* AlInTe<sub>3</sub> [#36]: DD-r2SCANH+SOC calculated E<sub>g</sub> (direct) 1.377 eV
* Ga<sub>2</sub>CuLaMg [#119]: r²SCAN near-Fermi-level density of states (DOS, window half-width ≈ 0.2 eV) 0.432 states/eV per atom, free-carrier plasma energy averaged over all directions 5.004 eV, intraband plasma energy for polarisation parallel to the basal plane 4.689 eV, Drude ħω_p (c-axis component) 5.582 eV, direction-averaged ρλ 14.31 10⁻¹⁶ Ω m², ρλ perpendicular to the c-axis 16.21 10⁻¹⁶ Ω m²
* ordered Ge<sub>0.5</sub>Si<sub>2.5</sub>N<sub>4</sub> [#216], uniaxial strain ∥ [111]: +0.8%: PET-OMat-S (machine-learned potential) κ<sub>l</sub>,avg (300 K) 62.12 W/(m K), lattice thermal conductivity perpendicular to the c axis at 300 K 62.20 W/(m K), lattice thermal conductivity parallel to c (300 K) 61.95 W/(m K), lattice thermal conductivity (κ<sub>xx</sub> + κ<sub>yy</sub> + κ<sub>zz</sub>)/3 at 300 K with one isotope per element 66.13 W/(m K)
* HgMg<sub>2</sub>O<sub>3</sub> [#47]: r²SCAN calculated E<sub>gap</sub> 0.00 eV
* Sr4MnPdO6 [C2/m]: PBEsol magnetic moment per atom 0.31 μB/atom
* Li2SrI4 [C2/m]: WC enthalpy of formation -1.58 eV atom⁻¹
* CsCdBi [P4/nmm]: PBEsol (remark: without LO-TO splitting) highest phonon wavenumber at q = 0 (without LO–TO splitting) 121 cm-1
* PdKCsCl<sub>4</sub> [#47], (001) plane strained biaxially by +3%: LDA total energy per atom referenced to zero strain 5.494 meV atom⁻¹, average in-plane normal stress (+ tensile, − compressive) 0.951 GPa
* Ba<sub>8</sub>Ge<sub>2</sub>AsP [#139]: mBEEF near-Fermi-level density of states (DOS, window half-width ≈ 0.4 eV) 0.505 states/eV per atom
* PbSTe [#186], cell parameters taken from SnSTe: LDA near-Fermi-level density of states (DOS, window half-width ≈ 0.2 eV) 0.745 states/eV per atom
* Sn<sub>2</sub>Pd<sub>2</sub>La [#12]: AM05 near-Fermi-level density of states (DOS, window half-width ≈ 0.2 eV) 0.548 states/eV per atom
* CdPtF<sub>6</sub> [#148]: LDA volume 12.8 A^3/atom; vs experimental value: volume 13.82 Å³/atom (diffraction)